First-principles data

According to PBEsol, Cu2CdSnO4 in P-3m1 has a lattice constant a of 3.412 Å, a lattice constant c of 11.49 Å, a density of 6.052 g/cm³, a mean distance to the nearest neighbour of 1.900 Å, a shortest distance from O to its first shell of neighbours of 1.753 Å and a longest distance from O to its first shell of neighbours of 1.851 Å.
According to PBE, monoclinic Al7InN4P4 in Cm (+2% (010) biaxial strain) has a lattice constant a of 11.80 Å, a lattice constant b of 6.944 Å, a lattice constant c of 8.530 Å, a density of 3.124 g/cm³, a mean distance to the nearest neighbour of 2.073 Å and a shortest distance from P to its first shell of neighbours of 2.336 Å.
According to r2SCAN, rhombohedral MgCdSnGeO6 in R3 (-1.5% (0001) biaxial strain) has a lattice constant a of 5.168 Å, a lattice constant c of 13.96 Å, a density of 6.539 g/cm³, a mean distance to the nearest neighbour of 1.955 Å, a shortest distance from O to its first shell of neighbours of 1.879 Å and a longest distance from O to its first shell of neighbours of 2.030 Å.
According to PBE, zincblende InAs ([111] axis strained uniaxially by -0.75%) has a lattice constant a of 6.181 Å, a density of 5.338 g/cm³, a mean distance to the nearest neighbour of 2.671 Å, a shortest distance from As to its first shell of neighbours of 2.671 Å, a longest distance from As to its first shell of neighbours of 2.678 Å and a mean transverse strain of 0.181 %. In the lab, InAs (F-43m) shows a = 6.06 Å (unstrained). In the lab, unstrained InAs (cubic, F-43m) shows a density of 5.67 g/cm³ (298 K).
According to r2SCAN, HfTi7Si8 in Pm (-1% uniaxial strain along [010]) has a lattice constant a of 8.271 Å, a lattice constant b of 3.615 Å, a lattice constant c of 8.306 Å, a density of 5.116 g/cm³, a mean distance to the nearest neighbour of 2.480 Å and a shortest distance from Hf to its first shell of neighbours of 2.623 Å.
At the PBE level, hexagonal TiCuBi in P63/mmc shows a lattice constant a of 4.734 Å, a lattice constant c of 5.781 Å, a density of 9.483 g/cm³ and a mean distance to the nearest neighbour of 2.786 Å.
At the LDA level, TiTa5Al2C4 in P3m1 (-0.8% uniaxial strain along [11-20]) shows a lattice constant a of 3.070 Å, a lattice constant c of 18.84 Å, a density of 11.45 g/cm³, a mean distance to the nearest neighbour of 2.256 Å, a shortest distance from Ti to its first shell of neighbours of 2.073 Å and a longest distance from Ti to its first shell of neighbours of 2.080 Å.
According to PBEsol, rhombohedral TiNiSi4 in R-3m has a lattice constant a of 3.642 Å, a lattice constant c of 22.64 Å, a density of 4.193 g/cm³, a mean distance to the nearest neighbour of 2.353 Å, a shortest distance from Ni to its first shell of neighbours of 2.283 Å and a longest distance from Ni to its first shell of neighbours of 2.344 Å.
According to PBEsol, tetragonal BaAl4 in I4/mmm (external pressure of 6 GPa) has a lattice constant a of 4.367 Å, a lattice constant c of 11.03 Å, a density of 3.874 g/cm³, a mean distance to the nearest neighbour of 2.752 Å, a shortest distance from Al to its first shell of neighbours of 2.577 Å and a longest distance from Al to its first shell of neighbours of 2.631 Å. In the lab, BaAl4 (I4/mmm) at ambient pressure shows a density of 3.54 g/cm³ (X-ray density). In the lab, BaAl4 (body-centred tetragonal, I4/mmm) at ambient pressure shows a = 4.54, c = 11.16 Å.
At the r2SCAN+D3(BJ) level, tetragonal Cu2ZnSnO4 in P4mm (external pressure of 1 GPa) shows a lattice constant a of 3.819 Å, a lattice constant c of 7.256 Å, a density of 5.888 g/cm³, a mean distance to the nearest neighbour of 1.978 Å, a shortest distance from Zn to its first shell of neighbours of 1.978 Å and a longest distance from Zn to its first shell of neighbours of 1.978 Å.
At the PBEsol level, rhombohedral MnTi2SnO6 in R3 (+1% (0001) biaxial strain) shows a lattice constant a of 5.289 Å, a lattice constant c of 14.48 Å, a density of 5.189 g/cm³, a mean distance to the nearest neighbour of 1.967 Å, a shortest distance from Sn to its first shell of neighbours of 2.376 Å and a longest distance from Sn to its first shell of neighbours of 2.488 Å.
According to PBEsol, HfTi4N5 in C2/m has a lattice constant a of 10.01 Å, a lattice constant b of 3.026 Å, a lattice constant c of 7.400 Å, a density of 7.477 g/cm³, a mean distance to the nearest neighbour of 2.085 Å and a β of the conventional cell of 119.4 °.
At the LDA level, triclinic CuFeV4O12 in P-1 ([100] axis strained uniaxially by +1%) shows a lattice constant a of 5.077 Å, a lattice constant b of 6.649 Å, a lattice constant c of 7.010 Å, a density of 3.940 g/cm³, a mean distance to the nearest neighbour of 1.720 Å and a shortest distance from O to its first shell of neighbours of 1.638 Å.
According to LDA, Ta3Mo in P4/mmm (-0.75% biaxial strain in the (001) plane) has a lattice constant a of 4.517 Å, a lattice constant c of 3.247 Å, a density of 16.01 g/cm³, a mean distance to the nearest neighbour of 2.781 Å, a shortest distance from Mo to its first shell of neighbours of 2.781 Å and a longest distance from Mo to its first shell of neighbours of 2.781 Å.
At the r2SCAN level, monoclinic YAl2BN4 in Cm (external pressure of 6 GPa) shows a lattice constant a of 10.93 Å, a lattice constant b of 2.946 Å, a lattice constant c of 4.745 Å, a density of 4.572 g/cm³, a mean distance to the nearest neighbour of 1.795 Å and a mean distance from the Y site to its 3 nearest neighbours of 2.277 Å.
At the PBEsol level, rhombohedral Li2TaNbO6 in R3 (external pressure of 8 GPa) shows a lattice constant a of 5.030 Å, a lattice constant c of 13.59 Å, a density of 6.418 g/cm³, a mean distance to the nearest neighbour of 1.908 Å, a shortest distance from Nb to its first shell of neighbours of 1.890 Å and a longest distance from Nb to its first shell of neighbours of 2.057 Å.
According to PBEsol, Bi2Al4O9 in Pbam (-0.75% biaxial strain in the (001) plane) has a lattice constant a of 7.634 Å, a lattice constant b of 8.090 Å, a lattice constant c of 5.732 Å, a density of 6.284 g/cm³, a mean distance to the nearest neighbour of 1.857 Å and a shortest distance from O to its first shell of neighbours of 1.743 Å. As measured, Bi2Al4O9 (Pbam) has a = 7.725, b = 8.116, c = 5.698 Å (300 K, diffraction, on the paper's own axes). As measured, unstrained Bi2Al4O9 (Pbam) has a density of 6220 kg/m³.
At the PBEsol level, hexagonal ThGa2 in P6/mmm shows a lattice constant a of 4.220 Å, a lattice constant c of 4.192 Å, a density of 9.542 g/cm³, a mean distance to the nearest neighbour of 2.696 Å, a shortest distance from Ga to its first shell of neighbours of 2.436 Å and a longest distance from Ga to its first shell of neighbours of 2.436 Å. Experiment gives it a = 4.249, c = 4.253 Å (diffraction).
At the r2SCAN level, Pb5Ge11 in P3m1 (+1% biaxial strain in the (0001) plane) shows a lattice constant a of 4.326 Å, a lattice constant c of 28.35 Å, a density of 6.633 g/cm³, a mean distance to the nearest neighbour of 2.596 Å, a shortest distance from Pb to its first shell of neighbours of 2.689 Å and a longest distance from Pb to its first shell of neighbours of 2.754 Å.
At the PBE level, cubic perovskite CsGeBr3 (external pressure of 0.5 GPa) shows a lattice constant a of 5.571 Å, a density of 4.275 g/cm³, a mean distance to the nearest neighbour of 3.016 Å and a mean distance from the Ge site to its 6 nearest neighbours of 2.786 Å.
At the PBEsol level, rhombohedral LaLuCO in R3m shows a lattice constant a of 3.552 Å, a lattice constant c of 17.60 Å, a density of 8.857 g/cm³, a mean distance to the nearest neighbour of 2.453 Å, a shortest distance from C to its first shell of neighbours of 2.457 Å and a longest distance from C to its first shell of neighbours of 2.532 Å.
At the r2SCAN level, Pd5NiGe3 in Amm2 (-1.6% biaxial strain in the (001) plane) shows a lattice constant a of 3.472 Å, a lattice constant b of 11.26 Å, a lattice constant c of 6.623 Å, a density of 10.37 g/cm³, a mean distance to the nearest neighbour of 2.453 Å and a shortest distance from Ni to its first shell of neighbours of 2.382 Å.
At the PBEsol level, cubic BaFeO3 in Pm-3m (no spin) shows a lattice constant a of 3.859 Å, a density of 6.968 g/cm³ and a mean distance to the nearest neighbour of 2.089 Å. As measured, BaFeO3 (cubic perovskite, Pm-3m) has a = 3.97 Å (powder). As measured, BaFeO3 (perovskite type) has a density of 6.303 g/cm³ (X-ray cell volume).
At the PBEsol level, monoclinic Cd2InVO6 in C2/m ([001] axis strained uniaxially by -1%) shows a lattice constant a of 9.357 Å, a lattice constant b of 5.587 Å, a lattice constant c of 5.351 Å, a density of 6.962 g/cm³, a mean distance to the nearest neighbour of 1.961 Å and a shortest distance from In to its first shell of neighbours of 2.129 Å.